{"compound": "vysotskite (PdS)", "space_group": "P4_2/m", "method": "HSE06", "volume [A^3/atom]": 17.2, "experiment": "volume 17.08 Å³/atom (diffraction)"}